Calculated properties

GGA-PBEsol gives the Ca-Ni-Al compound CaNi5Al7 (Imm2) an electronic DOS in a window of about ±0.4 eV centered on the Fermi energy of 0.482 states/eV per atom.
PBE0 predicts that V_Cl^0 (site 1 of 2) in silver lead tin chloride (Ag2PbSnCl6) (R3) (30 atoms/cell) has a theoretical E_LUMO − E_HOMO of 1.636 eV, a net spin magnetization integrated over the cell of 1 Bohr magnetons and a maximum atom-resolved spin moment of 0.124 Bohr magnetons.
EAM (force field) gives the (100) surface plane of Au-Cu compound Au4Cu3 (I4/mmm) (thickness t = 5.8 Å) a surface energy per unit area of 1.45 J/m^2.
r2SCAN meta-GGA gives the (11-20) surface plane of Ir-Rh-Co-Al compound IrRh2CoAl4 (R-3m) (thickness t = 4.2 Å) a net magnetic moment μ of 0.20 μB/atom.
r²SCAN+rVV10 gives palladium copper bromide (PdCuBr6) (C2/m) a maximum atom-resolved spin moment of 0.483 Bohr magnetons.
GGA-PBEsol gives Cl_S (next to 1 Ta and 2 V) in tantalum tungsten vanadium sulfide (Ta2WVS8) (Pmm2) (1-in-16 replacement) an electronic DOS in a window of about ±0.4 eV centered on the Fermi energy of 0.509 states/eV per atom, a spin polarization near the Fermi level of -5.31 %, a net spin magnetization integrated over the cell of 1.053 Bohr magnetons and a maximum atom-resolved spin moment of 0.492 Bohr magnetons.
HSE06 hybrid DFT predicts that Li3VO4 (P2/c) has an atomic volume of 8.4 Å3/atom. As measured, Li3VO4 (Pmn21) has a volume of 10.65 Å³/atom (diffraction).
r2SCAN meta-GGA predicts that the Nb-Ni-Pt compound Nb9Ni2Pt16 (C2/m) (mid pair) has a shortest Ni–Ni distance of 3.966 Å.
HSE06 hybrid DFT predicts that the (010) SnSi8C surface (Cm) (thickness t = 3.7 Å) has an E_vac − E_CBM of 4.23 eV.
HSE12s predicts that Sb_Ge in Sc4Ge2O (I4/mmm) (1-in-10 replacement) has an electronic DOS in a window of about ±0.4 eV centered on the Fermi energy of 0.622 states/eV per atom.
BEEF-vdW gives the (100) surface plane of rubidium palladium hydride (Rb2PdH4) (P42/mnm) (thickness t = 11.6 Å) an E_vac − E_CBM of 1.89 eV.
r²SCAN+SOC gives the (001) surface plane of lanthanum tungsten nitride (La2WN4) (Fddd) (thickness t = 6.6 Å) (remark: doubtful: it includes the strain energy of another functional's geometry) a surface energy per unit area of 1.02 J/m^2.
PET-MAD-S 1.6 (machine-learned potential) gives the (10-10) surface of Li2NbF6 (P-31m) (8.6 Å film) a surface energy per unit area of 0.39 J/m^2.
vdW-DF3-opt2 predicts that the (100) surface plane of copper zinc oxide (Cu2ZnO3) (Pmmn) (thickness t = 7.8 Å) has a valence band maximum below the vacuum level of 5.10 eV.
PET-OMat-S (machine-learned potential) predicts that the Ti-Cu-Ga compound Ti3CuGa3 (C2/m) has an atomic volume of 15.6 Å3/atom.
r²SCAN+rVV10+SOC gives the (10-11) surface plane of Hf-V-Sn compound HfV6Sn6 (P6/mmm) (thickness t = 12.4 Å) a workfunction of 4.47 eV.
r2SCAN meta-GGA predicts that the (11-20) CsBiSTe surface (R3m) (thickness t = 10.9 Å) has a theoretical band gap of 1.55 eV.
r²SCAN+SOC predicts that V_Cu^0 (5-fold site) in strontium magnesium copper arsenide (Sr2MgCu3As4) (P-4m2) (40 atoms per supercell, pure elements as reference) (remark: doubtful: it includes the strain energy of another functional's geometry) has an energy of formation of 0.38 eV.
GGA-PBEsol gives the (111) fcc neptunium dihydride surface (thickness t = 11.8 Å) (remark: not the ground state) a net magnetic moment μ of 1.35 μB/atom.
PET-MAD-S 1.6 (machine-learned potential) gives the (001) surface plane of Ti-Nb-Al compound Ti2NbAl9 (Immm) (thickness t = 17.2 Å) a surface energy per unit area of 1.90 J/m^2.
HSEsol predicts that the (11-20) surface of SrRuAlO6 (P312) (5.0 Å film) has a maximum atom-resolved spin moment of 0.421 Bohr magnetons.
MS1 predicts that the (311) bcc chromium metal surface (thickness t = 4.7 Å) (remark: doubtful: it includes the strain energy of another functional's geometry) has a surface energy per unit area of 3.02 J/m^2. As measured, Cr (Im-3m) has a mean surface energy of 2.3 J/m² (solid-vapor, at the melting point).
HSE06+D3(BJ) predicts that Nb4Te3SeS4 (Pm) has an electronic DOS in a window of about ±0.4 eV centered on the Fermi energy of 0.586 states/eV per atom.
r²SCAN+rVV10+SOC gives a nanosheet of indium zirconium selenide (In2ZrSe3) (P21/m) (2 monolayers) a valence band maximum below the vacuum level of 4.20 eV.